formula; symmetry; system; theory; result; experiment
Ag₂KCsTe₂; P3̄m1, no. 164; -; HSE06 hybrid DFT; calculated Eg (direct) 1.45 eV; -
YNi2B2C; I4/mmm; -; DFT (PBE); "crystal density 6.09 g/cm^3; signed distance to the hull of all other phases (positive above) -31 meV atom⁻¹; cohesive energy of the solid 6.20 eV/atom; DOS at EF 0.57 per eV per atom"; -
Mg₅BaP₄; P2₁/m, no. 11; -; r²SCAN+rVV10; magnetic moment per atom 0.0 Bohr magnetons per atom; -
TlKTe₂; I4̄, no. 82; -; r²SCAN+rVV10; "elastic bulk modulus 23 GPa; modulus of rigidity (G) 8 GPa; Young's modulus 22 GPa"; -
EuIr2As2; I4/mmm; -; DFT (PBE); "maximum magnetic moment on an individual atom 6.83 μB; μ0M 0.00 T; magnitude of the spin polarisation of the Fermi-level density of states 0.0 %; ferromagnetic stabilization energy relative to the lowest competing magnetic order -24 meV per magnetic atom"; -
trirutile-type V₂LiF₆; -; -; DFT (PBE); "crystal density 3.55 g/cm^3; signed distance to the hull of all other phases (positive above) -14 meV atom⁻¹; cohesive energy of the solid 4.95 eV/atom; DOS at EF 0.49 per eV per atom"; -
EuSeO₃; P2₁/m, no. 11; -; r²SCAN+U, with Eu²⁺ and U = 5 eV; "bottom of the unoccupied 4f states (r2SCAN+U) 12.8 eV; position of the highest occupied 4f level (r2SCAN+U) 2.1 eV"; -
RuBeSi; Fdd2; -; DFT (PBE); magnetic moment per atom 0.0 Bohr magnetons per atom; -
Sr3FeO5; P-1; -; r²SCAN+U; crystal density 4.93 g/cm^3; -
FeO(OH); Pna21; -; r2SCAN meta-GGA; "maximum magnetic moment on an individual atom 3.77 μB; μ0M 0.00 T; ferromagnetic stabilization energy relative to the lowest competing magnetic order -278 meV per magnetic atom"; "FeO(OH) (Pnma): ordered moment = 4.45 μB (powder, for Fe, neutron diffraction); FeO(OH) (α, goethite, Pnma): saturation magnetisation = 0.0025 T (298 K, approximate, weak ferromagnetism of antiferromagnet)"
HgCs₂GeTe₄; I4̄2m, no. 121; -; HSEsol; magnetic moment per atom 0.0 Bohr magnetons per atom; -
NbBe3; R-3m; compare: elements; DFT-LDA; "LDA equilibrium volume 10.05 Å³ per atom; energy of formation ΔEf (DFT-LDA) -0.215 eV/atom"; -
AlCuCs₂F₆; Fm3̄m, no. 225; -; r2SCAN meta-GGA; "crystal density 5.07 g/cm^3; cohesive energy of the solid 4.38 eV/atom"; -
trirutile Fe₂TeO₆; -; -; r2SCAN meta-GGA; "maximum magnetic moment on an individual atom 3.90 μB; μ0M 0.00 T; ferromagnetic stabilization energy relative to the lowest competing magnetic order -128 meV per magnetic atom"; ordered moment = 4.19 μB (for Fe, 4.2 K)
K2ZrF6; I4/mmm; -; HSE06 hybrid DFT; formation energy from the elements -3.5 eV/atom; -
Al₆HfGd; I4mm, no. 107; -; r2SCAN meta-GGA; formation energy from the elements -0.4 eV/atom; -
Bi₂OSe₂; P2₁/c, no. 14; -; r²SCAN+rVV10; atomic volume 24 Å³ per atom; -
FeTl₂LiCl₆; P4/mbm, no. 127; -; HSE06 hybrid DFT; Eg^HSE06 1.82 eV; -
MnBr; C2/m, no. 12; -; r²SCAN+U+rVV10; "crystal density 4.38 g/cm^3; signed distance to the hull of all other phases (positive above) 293 meV atom⁻¹"; -
Al₂YLaO₆; R32, no. 155; -; r2SCAN meta-GGA; formation energy from the elements -3.6 eV/atom; -
AlMnLa₂; Fm3̄m, no. 225; -; r2SCAN meta-GGA; magnetic moment per atom 0.0 Bohr magnetons per atom; -
SnCuAc; P4₂mc, no. 105; -; r2SCAN meta-GGA; atomic volume 27 Å³ per atom; -
FeRbCl₃; I4/mcm, no. 140; -; HSE06 hybrid DFT; calculated Eg (direct) 3.74 eV; -
WCrBa₂O₆; I4/mmm, no. 139; -; r2SCAN meta-GGA; formation energy from the elements -2.8 eV/atom; -
YNaCl₄; P2/c, no. 13; -; r²SCAN0; magnetic moment per atom 0.0 Bohr magnetons per atom; -
La₃CsO₅; R3m, no. 160; -; HSE06 hybrid DFT; calculated band gap 4.2 eV; -
monoclinic KClO₃; P2₁/m, no. 11; -; DD-r²SCANH; difference between the lowest direct and fundamental band gaps (E_dir − Eg) in DD-r2SCANH 0.00 eV; -
FeCa₄O₅; R3̄m, no. 166; -; r²SCANh; "Eg (r2SCANh) 2.36 eV; ΔEg (smallest vertical gap minus band gap, r²SCANh) 0.14 eV"; -
Sc₂YBaO₅; P4/mmm, no. 123; -; DFT (PBE); "crystal density 5.12 g/cm^3; signed distance to the hull of all other phases (positive above) 75 meV atom⁻¹; cohesive energy of the solid 6.51 eV/atom; DOS at EF 0.17 per eV per atom"; -
Al₅Ni₄Si; P3m1, no. 156; -; r2SCAN meta-GGA; "crystal density 5.00 g/cm^3; cohesive energy of the solid 4.75 eV/atom; DOS at EF 0.233 per eV per atom"; -
Ga₂ZnO₄ spinel; -; -; an optimally tuned hybrid (PBE-based, with a spin-orbit correction); excess of the minimum direct energy gap over Eg as predicted by the optimally tuned hybrid 0.20 eV; -
OsTa₂B₂; Cmmm, no. 65; -; DFT (PBE); calculated band gap 0.0 eV; -